{"compound": "C3 Mg2", "space_group": "C2/m", "system": "+2.4% axial strain in the [001] direction", "method": "hybrid DFT (HSE06)", "volume per atom [A^3/atom]": 10.9}
{"compound": "C1 Ga2 N1 Zr4", "space_group": "P-3m1", "method": "PET-MAD-S 1.6 (machine-learned potential)", "volume per atom [A^3/atom]": 16.6}
{"compound": "ordered Sn0.2Si0.7Ge0.1", "space_group": "Cm", "method": "DFT (PBEsol)", "volume per atom [A^3/atom]": 22.8}
{"compound": "Ag1 In1 Sn1", "space_group": "P42/mmc", "method": "optB86b-vdW", "volume per atom [A^3/atom]": 24.8}
{"compound": "Ga1 O4 Sb1", "space_group": "C2/m", "method": "DFT (PBEsol)", "volume per atom [A^3/atom]": 12.5}
{"compound": "Br4 C6 O6 Ru2", "space_group": "C2/m", "method": "r2SCAN+D3(BJ)", "volume per atom [A^3/atom]": 19.3}
{"compound": "Al1 O3 Sc1", "space_group": "R-3c", "measured": "Al1 O3 Sc1 (Pnma): volume = 9.30 Å³/atom (diffraction)", "method": "DFT-LDA", "volume per atom [A^3/atom]": 9.2}
{"compound": "B1 Pt2 Zn1", "space_group": "Imma", "method": "DFT (PBEsol)", "volume per atom [A^3/atom]": 13.7}
{"compound": "NiTa2O6", "space_group": "P42/mnm", "measured": "volume = 11.33 Å³/atom (diffraction)", "method": "DFT (PBEsol)", "volume per atom [A^3/atom]": 11.2}
{"compound": "RhPb2", "space_group": "Fm-3m", "measured": "RhPb2 (I4/mcm): volume = 21.64 Å³/atom (diffraction)", "method": "r2SCAN-L", "volume per atom [A^3/atom]": 24.7}
{"compound": "Cd4 Mg2 Se5 Te1", "space_group": "P3m1", "method": "r2SCAN+SOC", "volume per atom [A^3/atom]": 29.1}
{"compound": "Be3 Hg2 S2 Te3", "space_group": "Imm2", "method": "hybrid DFT (HSE06)", "volume per atom [A^3/atom]": 23.4}
{"compound": "MoPt2-type VPt2", "space_group": "Immm", "system": "-1.5% biaxial strain in the (010) plane", "measured": "unstrained VPt2 (Immm): volume = 14.39 Å³/atom (diffraction)", "method": "hybrid DFT (HSE06)", "volume per atom [A^3/atom]": 14.0}
{"compound": "CH5NO2", "space_group": "Pc", "method": "PBEsol+D3(BJ)", "volume per atom [A^3/atom]": 8.6}
{"compound": "Cd1 Hg2 S1 Te3 Zn1", "space_group": "Amm2", "method": "DFT (r2SCAN)", "volume per atom [A^3/atom]": 31.1}
{"compound": "Mg1 Rh1 Ti2", "space_group": "P4mm", "system": "external pressure of 6 GPa", "method": "hybrid DFT (HSE06)", "volume per atom [A^3/atom]": 15.6}
{"compound": "Ta2Si", "space_group": "I4/mcm", "method": "DFT (r2SCAN)", "volume per atom [A^3/atom]": 16.0}
{"compound": "Ge1 Hf1 O7 Si1 Sn1", "space_group": "P1", "method": "DFT (r2SCAN)", "volume per atom [A^3/atom]": 13.1}
{"compound": "Al5 N4 P1", "space_group": "Imm2", "method": "PET-OMat-S (machine-learned potential)", "volume per atom [A^3/atom]": 12.1}
{"compound": "HgCd3Se2Te2", "space_group": "Cmm2", "method": "DFT-LDA", "volume per atom [A^3/atom]": 29.9}
{"compound": "In2Ga2PAs3", "space_group": "R3m", "system": "at 4 GPa", "method": "DFT (r2SCAN)", "volume per atom [A^3/atom]": 23.6}
{"compound": "Ga2 Se2 Te2 Zn1", "space_group": "C2", "method": "PBE0", "volume per atom [A^3/atom]": 27.7}
{"compound": "Ir1 K1 Te2", "space_group": "P-3m1", "method": "SG4", "volume per atom [A^3/atom]": 27.6}
{"compound": "Ca1 Mg2 S3", "space_group": "Immm", "method": "DFT (r2SCAN)", "volume per atom [A^3/atom]": 19.5}